Computed values

Mg3CdO4 [Pmmm], +0.75% uniaxial strain along [100] / r²SCAN+D3(BJ) (remark: without LO-TO splitting) / maximum zone-center phonon frequency (no LO-TO splitting): 594 cm^-1
CaZn3S2Se2 [R3m] / MS0 / mean atomic volume: 24 Å³ per atom
berndtite (tin disulfide) [P-3m1], P = 3 GPa / r²SCAN+D3(BJ) / frequency of the lowest Γ-point optical mode (negative values denote imaginary frequencies): 218.9 cm^-1 / orientation-averaged phonon thermal conductivity at 300 K: 13.35 W/mK / in-plane (⊥ c) lattice thermal conductivity at 300 K: 17.57 W/mK / isotopically pure lattice thermal conductivity κ_pure at 300 K, averaged over x, y and z: 13.79 W/mK; vs observed: SnS2 (P-3m1): thermal conductivity = 3.45 W/(m K) (nanostructure, 16 nm, in the basal plane, 295 K, microfabricated thermoelectric measurement platform)
NiCu2Pt [P4/mmm] / PET-OMat-S (machine-learned potential) / elastic tensor component C44: 92.60 GPa / ν_VRH: 0.342 / longitudinal wave speed c_L in a polycrystal: 4.587 km s⁻¹ / transverse elastic wave velocity in the polycrystal: 2.247 km s⁻¹ / elastic-constant Debye temperature T_D: 323.2 K